First-principles data

Calculations on CoNiZnSn in P4mm, no. 99 (+2.4% biaxial strain in (001), no Poisson relaxation) with DFT-LDA yield a magnetic moment of 0.1 μ_B/atom. With DFT (PBEsol), we obtain for ScCuMn2S4 in P4/mmm, no. 123 a magnetic moment of 0.3 μ_B/atom. Calculations on W2TiReS8 in P3m1, no. 156 ([11-20] axis strained by +2%, remaining dimensions unchanged) with PBE+D3(BJ) yield a magnetic moment of 0.0 μ_B/atom. With DFT-LDA, we obtain for Mn3SnN in R-3m, no. 166 (pressurized to 4 GPa) a magnetic moment of 0.0 μ_B/atom. Measurements on Mn3SnN (perovskite, Pm-3m) at ambient pressure find a saturation moment per atom of 0.396 μB (ferromagnetic, per Mn atom). With mBJ, we obtain for CdMn3Te4 in R3m, no. 160 (biaxially strained by +0.8% in the (0001) plane) a magnetic moment of 1.9 μ_B/atom. Calculations on an atomically thin sheet of MnPS3 with DFT (PBEsol) (remark: not the ground state) yield a magnetic moment of 1.0 μ_B/atom. With WC, we obtain for CrTiTaN3 in P-3m1, no. 164 a magnetic moment of 0.3 μ_B/atom. Calculations on Mg7Ti in P-6m2, no. 187 with AM05 yield a magnetic moment of 0.2 μ_B/atom. Calculations on TiWCN in P3m1, no. 156 with DFT (PBE) yield a magnetic moment of 0.2 μ_B/atom. With rev-vdW-DF2, we obtain for MoSn3S8 in R-3m (-3.6% biaxial strain in the (11-20) plane, other dimensions held) (remark: doubtful: differences from other cells or methods may come from unequal k-meshes, smearings or other settings) a magnetic moment of 0.1 μ_B/atom. With DFT-LDA, we obtain for Fe3Ni3Si2 in Pmmm, no. 47 (biaxially strained by +1% in the (100) plane) a magnetic moment of 0.8 μ_B/atom. Calculations on Mn2CrFe3O8 in R-3m, no. 166 with DFT (r2SCAN) yield a magnetic moment of 0.6 μ_B/atom. Experimentally, MnFe1.5Cr0.5O4 (alloy, spinel, Fd-3m) has a saturation moment per atom of 0.247 μB. Calculations on molysite (FeCl3) with HSEsol yield a magnetic moment of 0.0 μ_B/atom. With revPBE, we obtain for Fe3Co in Pm-3m a magnetic moment of 2.3 μ_B/atom. Measurements on Fe0.75Co0.25 (alloy, Im-3m) find a saturation moment per atom of 2.45 μB (magnetization). With DFT (PBE), we obtain for siderite (FeCO3) in R-3c a magnetic moment of 0.8 μ_B/atom. With PBE+U, we obtain for Ca6Mn3FeO12 in R32, no. 155 a magnetic moment of 0.2 μ_B/atom. Calculations on CuNiCl4 in Cmmm, no. 65 with hybrid DFT (HSE06) (remark: doubtful) yield a magnetic moment of 0.2 μ_B/atom. Calculations on VSi in F-43m, no. 216 with DFT (PBEsol) yield a magnetic moment of 0.3 μ_B/atom. With DFT (PBE), we obtain for Mn2SSe in P-6m2, no. 187 ([1-100] axis strained by +2%, remaining dimensions unchanged) a magnetic moment of 0.0 μ_B/atom. With DFT (r2SCAN), we obtain for KFeSe2 in C2/c, no. 15 (biaxially strained by -1% in the (001) plane) a magnetic moment of 0.0 μ_B/atom. Calculations on BaPbCrNbO6 in F-43m, no. 216 with DFT (r2SCAN) yield a magnetic moment of 0.3 μ_B/atom. With DFT (PBE), we obtain for Ni2MnIn in P4/mmm a magnetic moment of 1.0 μ_B/atom. Experiment gives Ni2MnIn (L21, Fm-3m) a saturation moment per atom of 1.11 μB (spontaneous magnetisation at 4.2 or 5 K). Calculations on Fe7Co4Mn3 in P4/mmm, no. 123 with WC yield a magnetic moment of 2.0 μ_B/atom. With DFT (PBE), we obtain for HfVO4 in I-4m2 a magnetic moment of 0.2 μ_B/atom.